First-principles data

At the PET-OMAD-S (machine-learned potential) level, corundum-type gallium oxide (uniaxial strain ε = -2% along [0001]) shows a ΔE vs. the undeformed cell of 3.156 meV atom⁻¹ and a uniaxial tensile stress (negative in compression) of -5.269 GPa. At the DFT (PBEsol) level, Zr4Al2CN (space group P-3m1) (-4.5% axial strain along [11-20] at fixed cross-section) shows a DOS near E_F (about ±0.2 eV) of 0.367 states/eV per atom, a ΔE vs. the undeformed cell of 31.28 meV atom⁻¹ and a uniaxial tensile stress (negative in compression) of -13.73 GPa. According to WC, CsBr (cesium bromide) (space group Pm-3m) (lattice fixed to that of TlBr) has a m_h* (harmonic average over directions) of 0.705 m_0. At the BKS (force field) level, SiO2 (silica) (space group I41/amd) shows a volume of 8.2 Å^3/atom. Experimentally, SiO2 (P3121) has a volume of 12.58 Å³/atom (diffraction). According to PET-OMAD-S (machine-learned potential), Ga2AlNAs2 (space group P3m1) (+0.75% biaxial strain in the (0001) plane) has a volume of 18.8 Å^3/atom. According to SCAN, PtMg2 (space group Fm-3m) has a DOS near E_F (about ±0.2 eV) of 0.275 states/eV per atom and a ⟨v_F⟩ of 9.972 10⁵ m/s. At the DFT (PBE) level, PtAgSn2 (space group P-3m1) (on the lattice of PtCuSn2) (remark: without LO-TO splitting) shows a highest optical phonon frequency at Γ of 248 cm⁻¹. According to PBE+U, an atomically thin sheet of CuNiO4 (both in-plane lattice constants changed by +2%) has an IP of 7.93 eV. According to DFT (PBE), ordered Mg0.5Zn0.5O (space group P-4m2) (+0.75% (001) biaxial strain) has a lattice parameter a of 3.309 Å, a lattice parameter c of 4.497 Å, a volumetric mass density of 4.104 g/cm³, a mean distance to the closest neighbouring atom of 1.994 Å, a d_min(Mg–first shell) of 1.988 Å and a longest Mg–neighbour distance in the first coordination sphere of 1.988 Å. According to AM05, cubic perovskite barium zirconate (+2% (110) biaxial strain) has a ΔE vs. the undeformed cell of 10.72 meV atom⁻¹ and a half-trace of the in-plane stress tensor (compression negative) of 5.747 GPa. According to MACE-MPA-0 (machine-learned potential), Ru2Cu (space group I4/mcm) has a ΔE_f of 0.47 eV per atom. At the MACE-MPA-0 (machine-learned potential) level, ordered In0.5Ga0.25Al0.25N (space group P3m1) (+1.6% (0001) biaxial strain) shows a volume of 13.8 Å^3/atom. At the DFT (PBEsol) level, InGa5N6 (space group R3) shows a calculated bandgap of 1.22 eV. At the vdW-DF-cx level, SnWO5 (space group I4mm) (remark: doubtful) shows a m_h* (harmonic average over directions) of 1.597 m_0. At the DFT (PBEsol) level, RuCo (space group P3m1) shows a lattice parameter a of 2.616 Å, a lattice parameter c of 20.21 Å, a volumetric mass density of 11.09 g/cm³, a mean distance to the closest neighbouring atom of 2.494 Å and a shortest Ru nearest-neighbor distance of 2.515 Å. At the PET-OMAD-S (machine-learned potential) level, Sc2PtLi (space group Fm-3m) shows a volume of 17.3 Å^3/atom. At the PBE+D3(BJ) level, NbTiReWS8 (space group Pmm2) shows a volume of 17.6 Å^3/atom. At the rigid-ion Morse (force field) level, ordered Ge0.25Si0.75O2 (space group P3) (+1% (10-10) biaxial strain) shows a volume of 17.9 Å^3/atom. At the DFT (PBE) level, MnFePdNi5 (space group Amm2) (+3% (001) biaxial strain) shows a DOS near E_F (about ±0.2 eV) of 0.736 states/eV per atom, a spin polarization near the Fermi level of -48.30 %, a max. atomic spin moment m_s of 3.497 μB, a ΔE vs. the undeformed cell of 13.72 meV atom⁻¹ and a half-trace of the in-plane stress tensor (compression negative) of 5.698 GPa. At the DFT (PBEsol) level, Ti5Al2C3 (space group R-3m) (+3% biaxial strain in the (0001) plane, other dimensions held) shows a DOS near E_F (about ±0.2 eV) of 0.309 states/eV per atom. According to DFT (PBE), InLiO (space group C2/m) (under 4 GPa) has a calculated bandgap of 0.00 eV. At the r2SCAN meta-GGA level, Cs2CaV4O12 (space group P4/mmm) shows a volume of 17.7 Å^3/atom. At the DFT (PBEsol) level, TiGeO4 (space group Cmmm) (lattice fixed to that of ZrGeO4) shows a lowest optical phonon frequency at Γ (imaginary shown as negative) of -169.3 cm⁻¹. According to DFT (PBE), ordered SrHf0.5Ti0.5O3 (space group Fm-3m) (uniaxial strain ε = -2.4% along [001]) has a volumetric mass density of 6.317 g/cm³, a mean distance to the closest neighbouring atom of 2.139 Å, a d_min(Ti–first shell) of 1.914 Å, a longest Ti–neighbour distance in the first coordination sphere of 1.986 Å and an average Poisson strain of 0.538 %.